Calculations on a neutral Te interstitial in Pd2Te3Se [P21, monoclinic] (24-atom supercell, referenced to the pure elements) with PET-OMat-S (machine-learned potential) (remark: doubtful: it includes the strain energy of another functional's geometry) yield an E_f of 2.6 eV.
Calculations on a vanadium substitutional on W in Nb3WMo4 [P4/mmm, tetragonal] (1 out of 4) with r2SCAN+SOC (remark: doubtful: it includes the strain energy of another functional's geometry) yield a substitution energy of 0.0 eV.
With DFT (PBEsol), we obtain for a Ge substitutional on O (4-fold site) in Ca2Ga2O5 [Ima2, orthorhombic] (1 out of 20) a substitution energy of 8.5 eV.
With hybrid DFT (HSE06), we obtain for Mn3Ga2Al [Cmmm, orthorhombic] (remark: doubtful: it includes the strain energy of another functional's geometry) a ΔEf of 0.0 eV atom⁻¹.
With DFT (r2SCAN), we obtain for Au substituting for Ag in AgCu7 [Fmmm] (1 in 4) a density of states N(E) averaged over approximately EF ± 0.4 eV of 0.285 states/eV per atom.
With EAM (force field), we obtain for Mo5Ag [P2/m, monoclinic] a lowest q = 0 optical phonon frequency ν_opt (minus sign if imaginary) of 84.93 cm⁻¹.
Calculations on Ti2GaSi3 [Amm2] with DFT (r2SCAN) yield an a-axis lattice constant of 3.588 Å, a cell parameter along the b axis of 3.582 Å, a c of 13.61 Å, a crystallographic density Dx of 4.741 g/cm3, an average nearest-neighbour interatomic distance of 2.511 Å and a minimum interatomic distance of 2.408 Å.
With vdW-DF3-opt2, we obtain for Ru substituting for Sn in Cu2ZnSnS4 [I-4] (1 in 4) a computed widest band gap in the vicinity of the Fermi level of 0.344 eV and a computed E_LUMO − E_HOMO of 0.344 eV.
Calculations on MnFe3PtNi3(110) surface [P4mm, tetragonal] (7.3 Å thick) with SevenNet-0 (machine-learned potential) yield a surface energy of 1.5 J m-2.
In the lab, bulk Au0.5Pt0.5 (alloy) shows a band gap of 0 eV (metallic, no gap). Calculations on PtAu(10-10) surface [P63/mmc, hexagonal] (9.7 Å thick) with DFT (r2SCAN) yield a computed band gap of 0.0 eV.
With MS0, we obtain for a neutral Mg-on-Au antisite in MgAu2Bi [P4/mmm, tetragonal] (32-atom supercell, referenced to the pure elements) (remark: doubtful: it includes the strain energy of another functional's geometry) an E_f of -0.1 eV.
With DFT (PBEsol), we obtain for neutral H at an interstitial site in InGa2Al5N8 [C222, orthorhombic] (32-atom supercell, referenced to the pure elements) an E_f of 2.4 eV.
With DFT (r2SCAN), we obtain for the (100) surface of LaSc2Ga4 [Immm] (10.2 Å film) an average nearest-neighbour interatomic distance of 2.683 Å, a geometric slab thickness excluding atomic radii of 8.314 Å and a minimum interatomic distance of 2.435 Å.
Calculations on Cs2RuO2Cl4 [I4/mmm, tetragonal] with SevenNet-0 (machine-learned potential) yield a mean atomic volume of 30 Å³ per atom.
Calculations on Ag9PdCu6 [R3m, rhombohedral] (middle one of the dopant pairs) with r2SCAN+SOC (remark: doubtful) yield a density of states N(E) averaged over approximately EF ± 0.4 eV of 0.251 states/eV per atom.
Calculations on TiGaAl(001) surface [I41/amd, tetragonal] (12.0 Å thick) with DFT (PBEsol) yield a surface energy of 1.8 J m-2.
Experiment gives YVO4 (I41/amd) a volume of 13.28 Å³/atom (diffraction). Calculations on scheelite-type YVO4 [I41/a] with hybrid DFT (HSE06) yield a mean atomic volume of 12 Å³ per atom.
Calculations on I substituting for Se in MgBeSe2 [I-42d] (1 in 16) with hybrid DFT (HSE06) yield a computed widest band gap in the vicinity of the Fermi level of 3.201 eV and a computed E_LUMO − E_HOMO of 0.000 eV.
Calculations on LuZn2(110) surface [Imma, orthorhombic] (9.1 Å thick) with r2SCAN+SOC yield a density of states N(E) averaged over approximately EF ± 0.2 eV of 0.587 states/eV per atom.
With BEEF-vdW, we obtain for a Ti substitutional on Ru in orthorhombic ruthenium diboride (1 out of 8) (remark: doubtful: it includes the strain energy of another functional's geometry) a substitution energy of -0.9 eV.
With DFT (r2SCAN), we obtain for a (100)-oriented film of CaMgBi (thickness: approx. 9 Å, indexing: ordered cell, substitution: Ba for outermost Ca) an E_vac − EF of 3.0 eV.
Calculations on Sc4PdIn3(110) surface [P4/mmm, tetragonal] (7.0 Å thick) with DFT (r2SCAN) yield an E_vac − EF of 3.9 eV.
With DFT (LDA), we obtain for a neutral Zn vacancy (next to 8 Ni and 4 Zn) in Ni6AuZn5 [P2/m] (24-atom cell, from the pure elements) (remark: doubtful: it includes the strain energy of another functional's geometry) an E_f of 3.3 eV.
With PET-OMat-S (machine-learned potential), we obtain for a neutral missing In atom (site 2 of 3) in In6AlSb7 [Imm2, orthorhombic] (28-atom supercell, referenced to the pure elements) an E_f of 2.2 eV.